Computed values

Within GFN1-xTB (tight binding), Si$_3$Ge (P-4m2) is found to have a cell volume per atom of 22.6 A^3/atom.
the bcc chromium (001) surface (5.6-Å-thick slab) was studied in PBEsol (remark: doubtful), where its density of states N(E) averaged over approximately E$_F$ ± 0.2 eV equals 1.494 states/eV per atom.
The (11-20) surface of K4BePAs (R3m) (14.2 Å film) was studied in PET-MAD-S 1.6 (machine-learned potential), where its γ$_{surf}$ equals 0.36 J m⁻².
ScGaO3 (C2/m) was studied in PBE (remark: doubtful), where its m$_h$* (harmonic average over directions) equals 1.512 m_e.
Within HSE06+D3(BJ), N incorporated on the S sublattice (site 2 of 3) in SnSSe (P3m1) (on 1 of 12 sublattice sites) (remark: doubtful) is found to have a theoretical max. energy gap near E$_F$ of 0.929 eV. As measured, SnSSe (alloy, P-3m1) has a band gap of 1.59 eV (nanostructure, diffuse reflectance).
Within PW91, the δ′-niobium nitride (11-20) surface (P6$_3$/mmc) (10.4-Å-thick slab) is found to have a theoretical band gap of 0.00 eV. In the lab, bulk NbN (phase not stated) shows a band gap of 0 eV (a metal, no gap).
SrMgScCd (P4mm) was studied in LDA, where its cell volume per atom equals 25.7 A^3/atom.
A (001) film of NiSi (about 11 Å thick, with Pd for the outermost Ni) was studied in optB88-vdW, where its work function φ equals 4.86 eV.
Within HSE06@PBE, a 2D sheet of beta-gallium selenide (P6$_3$/mmc) (3-layer-thick film) is found to have a conduction band minimum below the vacuum level of 3.72 eV. When GaSe (phase not stated) is measured, the electron affinity is 3.35 eV.
Within HSE06, the (010) surface of MgZnO2 (C2/m) (6.0 Å film) is found to have a conduction band minimum below the vacuum level of 3.16 eV.
MoSiC$_2$ (P6$_3$mc) was studied in PBEsol, where its E$_{form}$ equals 0.29 eV per atom.
Within vdW-DF-cx, a neutral missing Pt atom in Al$_3$Pt$_2$ (P-3m1) (supercell of 45 atoms, under aluminum-rich conditions) (remark: doubtful: it includes the strain energy of another functional's geometry) is found to have a formation enthalpy of 0.65 eV.